Calculated properties

MoAlB4 (space group P-3m1, no. 164) by r2SCAN → formation energy -0.2 eV/atom
baddeleyite-type NbON (space group P21/c) by HSE06 → calculated least direct gap 2.86 eV [measured: NbON (P21/c): band gap 2.1 eV (film)]
Ca3Pd13 (space group Im-3m) by r2SCAN → volume 17 Å³/atom
10^19.7 cm⁻³ Ge-doped AlSb from growth at 900 °C and anion share 0 by VASP (PBEsol with hybrid band edges) → log10 of the holes per cm³ 19.37, log10 of the solubility per cm³ 20.16, supersaturation -0.117 eV
LiPd2H (space group P-3m1) by r2SCAN → calculated band gap 0.0 eV
ZrO2: monoclinic ZrO2 with 1 C and 2 Si added, and 2 Zr removed, structure 25587a by r2SCAN → energy from the start -1.48 eV
NbCu2P2 (space group P-3m1) by r2SCAN → density 6.43 g/cm³, energy above competing phases 129 meV/atom, cohesive energy 4.59 eV/atom, states at Fermi level 0.28 per eV per atom
BaNiC (space group Pnma, no. 62), (100) face by r2SCAN → surface energy 0.5 J/m2